Simulation summary

Compound, Space group, System, Theory, Remark, Volume [A^3/atom], lab value
V3MoO6, R3, +1.6% biaxial strain in the (0001) plane, PBEsol, -, 9.8, -
BiNbO6Sr2, No. 123, -, PBE, -, 15.6, -
Tl3CeF6, Fm-3m, at 1.5 GPa, SevenNet-l3i5 (machine-learned potential), -, 22.7, -
high tridymite (silica), -, (11-20) in-plane biaxial strain of -2%, non-SCC DFTB (tight binding), -, 15.9, unstrained SiO2 (P63/mmc): volume 15.23 Å³/atom (diffraction)
ZrLi, P4/nmm, -, PBEsol, doubtful: it relaxed to a cell whose proportions differ from the given one's by over 8%, 20.9, -
elpasolite F6KRb2V, -, -, SevenNet-0 (machine-learned potential), -, 18.5, volume 17.36 Å³/atom (diffraction)
AlAs4Ga2In, No. 160, -, PBEsol, -, 24.1, -
Cu2InO4Sc, No. 164, -, PBE, -, 13.5, -
D0a NbNi3, -, (010) in-plane biaxial strain of +1.2%, PET-MAD-S 1.6 (machine-learned potential), -, 12.2, unstrained NbNi3 (Pmmn): volume 12.32 Å³/atom (diffraction)
Co7NiSi8, No. 146, (0001) in-plane biaxial strain of +1.5%, rSCAN, -, 10.8, -
K3NaO8S2, No. 164, (10-10) in-plane biaxial strain of +1.2%, PET-OMAD-S (machine-learned potential), -, 14.8, unstrained K3NaO8S2 (P-3m1): volume 14.59 Å³/atom (diffraction)
AsGa3P2, No. 156, [0001] axis strained uniaxially by +0.75%, GFN1-xTB (tight binding), -, 23.1, -